Within r²SCAN+D3(BJ), a neutral vacancy on the Se sublattice (site 6 of 7) in ordered VPtS0.5Se3.5 (#6) (24-atom cell) is found to have a density of states within about 0.4 eV of the Fermi energy of 0.283 states/eV per atom, a DOS spin polarization near E_F of 32.15 %, a total spin magnetic moment of the cell of 2 μ_B and a maximum site-projected spin moment of 1.277 μ_B.
When BiPO4 (P21/c) is measured, the optical gap is 3.8 eV (from a Tauc plot for an indirect gap, at an unstated temperature, by diffuse reflectance, on a powder). Within HSE06 hybrid DFT, Si incorporated on the P sublattice in low-temperature monoclinic BiPO4 (1 in 4) is found to have a calculated width of the largest electronic gap close to E_F of 4.128 eV, a calculated E_LUMO − E_HOMO of 0.896 eV, a total spin magnetic moment of the cell of 1 μ_B and a maximum site-projected spin moment of 0.483 μ_B.
Within r2SCAN meta-GGA, ordered Mg0.5Cd0.5S0.5Se0.5(010) (#6) (14.6 Å film) is found to have a conduction band minimum below the vacuum level of 3.83 eV.
Within DFT (PBEsol), In incorporated on the Pd sublattice in ordered ZrPdCuGa0.5Al0.5 (#115) (12.5% In) is found to have a density of states within about 0.4 eV of the Fermi energy of 0.319 states/eV per atom.
Within DFT (PBEsol), Ti4HF7 (P-43m) is found to have a m_h* (harmonic average over directions) of 4.617 m_0, a maximum site-projected spin moment of 1.650 μ_B and an enthalpy of mixing ΔH_mix from the Fm-3m end members TiH2 and TiF2 of 81.56 meV per atom.
OsRb2F6 (#225) was studied in r2SCAN meta-GGA, where its magnetic moment equals 0.22 Bohr magnetons per atom.
RuMnCrSb (#216) was studied in r2SCAN meta-GGA, where its magnetic moment equals 1.95 Bohr magnetons per atom.
Within r2SCAN meta-GGA, a (110) film of LaYRhCu (about 10 Å thick) (remark: doubtful) is found to have a density of states within about 0.2 eV of the Fermi energy of 0.807 states/eV per atom.
Within DFT (PBEsol), a neutral vacancy on the In sublattice in ordered YIn0.5Al0.5N2 (#6) (32-atom cell) is found to have a total spin magnetic moment of the cell of 3 μ_B and a maximum site-projected spin moment of 0.516 μ_B.
AlNb4GeC2(11-20) (#187) (6.3 Å film) was studied in r²SCAN+D3(BJ)-ATM (remark: doubtful), where its density of states within about 0.2 eV of the Fermi energy equals 0.499 states/eV per atom.
ZnCu2Br4 (#111) was studied in BLYP, where its B_0 equals 25 GPa.
Cd incorporated on the Ca sublattice in Al2CaO4 (#11) (1 in 4) was studied in r²SCAN+rVV10, where its calculated width of the largest electronic gap close to E_F equals 4.479 eV and its calculated E_LUMO − E_HOMO equals 4.479 eV.
A neutral Ti self-interstitial in Ti4N3 (#65) (28-atom cell) was studied in HSEsol, where its density of states within about 0.4 eV of the Fermi energy equals 0.367 states/eV per atom.
Within vdW-DF2, a (101) surface slab of Pd4Si (about 9 Å thick, with Ag for the outermost Pd) is found to have a density of states within about 0.2 eV of the Fermi energy of 0.378 states/eV per atom.
Al2CS (#122) was studied in rMS-RPBEl, where its electron effective mass equals 0.32 m_0.
Within PBEsol+DMFT, SnOsNbLi (#216) is found to have a calculated band gap E_g of 0.37 eV.